DFT results

Crystal, Space group, System, observed, Functional, Remark, Result
Sb2S3, Pnma, uniaxial strain ∥ [010]: -1.5%, -, PBE+D3(BJ), without LO-TO splitting, top optical phonon 327 cm-1
PtSe2, -, sheet, -, DFT-PBE, -, mean in-plane Young's modulus of the sheet 69.08 N/m
GaB2N2P, P3m1, in the AlB2N2P lattice, -, DFT-PBE, -, hole mass (harmonic mean over directions) 0.381 m_e
PbSe, -, sheet, -, DFT-PBEsol, -, electron affinity 3.27 eV
SiO2, P6222, +3% uniaxial strain along [0001], "unstrained SiO2 (quartz, P3121): band gap = 9.0 eV (approximate)", HSE06@PBE, -, theoretical band gap 7.44 eV
Sc3TiN4, Pm-3m, -, -, PET-MAD-S 1.6 (machine-learned potential), without LO-TO splitting, top optical phonon 546 cm-1
hexagonal close-packed Ru, -, -1.2% (11-20) biaxial strain, "unstrained Ru (P63/mmc): band gap = 0 eV (a metal, no gap)", DFT (LDA), -, theoretical band gap 0.00 eV
dhcp Al, P63/mmc, "+3% biaxial strain in the (0001) plane, other dimensions held", -, MEAM (force field), -, "energy relative to the unstrained cell 15.53 meV/atom; mean in-plane stress, positive in tension 4.602 GPa"
HgAl2S4, P-42m, -, HgAl2S4 (I-4): volume = 22.07 Å³/atom (diffraction), DFT-r2SCAN, -, volume 22.7 Å³/atom
LiSbCr4O8, Imm2, -, -, DFT-r2SCAN, -, net moment 0.00 μB/atom
InGa3Se3S, P3m1, +1% (0001) biaxial strain, -, MS2, -, theoretical band gap 0.87 eV
Y2TaNbO8, P2, -, -, DFT-PBE, -, hole mass (harmonic mean over directions) 1.832 m_e